First-principles data

PET-MAD-S 1.6 (machine-learned potential) run on ZnSnSSe (P4/mmm, No. 123) finished: bulk modulus B = 64 GPa
r2SCAN run on barium indium niobate (P4/mmm, No. 123) (remark: doubtful) finished: harmonic mean of the directional hole effective masses = 0.627 mₑ
PBE+D3(BJ) run on AlBNAs (P-6m2, No. 187) finished: ΔE_f = -0.14 eV/atom
PBEsol run on indium suboxide (Pn-3m, No. 224) (remark: doubtful) finished: single-crystal elastic constant C11 = 74.05 GPa, single-crystal elastic constant C12 = 48.49 GPa
revTPSS run on Al4B2N3Sb3 (P3m1), on the lattice of Al4B2N3As3 finished: density of states N(E) averaged over approximately E_F ± 0.4 eV = 0.264 states/eV per atom
HSE06 run on Mg2Ge2N3Cl3 (R3, No. 146) finished: computed min. direct gap = 3.114 eV
PBEsol run on Li3Ag3Sn2 intermetallic (Pmm2, No. 25), +2% biaxial strain in the (001) plane, other dimensions held finished: density of states N(E) averaged over approximately E_F ± 0.2 eV = 0.255 states/eV per atom, strain energy = 5.271 meV/atom, mean biaxial stress (tension positive) = 2.570 GPa
GW (G0W0 from PBE) run on MgSiN2 (P3m1) finished: computed band gap = 3.02 eV; vs lab value: MgSiN2 (wurtzite-type superstructure, orthorhombic, Pna21): band gap 5.6 eV (powder, X-ray absorption and emission spectroscopy)
r²SCAN+rVV10 run on InB2P3 (Fmm2) finished: ΔE_f = 0.13 eV/atom
optB88-vdW run on ordered W0.75Mo0.25S1.5Te0.5 (Pm, No. 6) finished: harmonic mean of the directional hole effective masses = 0.890 mₑ
HSE06+D3(BJ) run on ordered Hg0.25Zn0.75Se0.5Te0.5 (P3m1, No. 156), +1.5% biaxial strain in the (0001) plane finished: computed min. direct gap = 0.481 eV
revPBE run on barium tantalum titanium oxide Ba3TaTi2O9 (P4/mmm, No. 123) (remark: doubtful: it includes the strain energy of another functional's geometry) finished: ΔE_f = -3.01 eV/atom